Crystal; Space group; System; measured; Method; Remark; Result
K2B2ZrO6; R-3m; point defect Sr_K, substituted fraction x = 1/8; -; r²SCAN; -; "total spin magnetic moment of the cell 0.938 Bohr magnetons; largest atomic spin magnetic moment 0.334 Bohr magnetons"
Pt2Pd3Cu (110) surface; P4/mmm; d_slab = 3.9 Å; -; EAM (force field); -; surface energy γ 1.98 J/m2
Pt3TeS4Se; -; free-standing 2D crystal; -; HSE; doubtful; IP 5.96 eV
LaAuCu2; R3m; -; -; GGA-PBEsol; without LO-TO splitting; highest optical phonon frequency at Γ 205 cm⁻¹
Ag5InSn; C2/c; point defect Hg_In, substituted fraction x = 1/4; -; HSEsol; -; average DOS within approximately ±0.4 eV of the Fermi level 0.217 states/eV per atom
CaRuFeSi2; I-4m2; -; -; r²SCAN; -; average DOS within approximately ±0.4 eV of the Fermi level 0.678 states/eV per atom
Rh3CuGa4; I4/mmm; -; -; r²SCAN; -; frequency of the lowest Γ-point optical mode (negative values denote imaginary frequencies) 82.74 cm⁻¹
monoclinic barium bismuthate; C2/m; -; volume = 16.42 Å³/atom (diffraction); HSE; -; cell volume per atom 16.4 Å^3/atom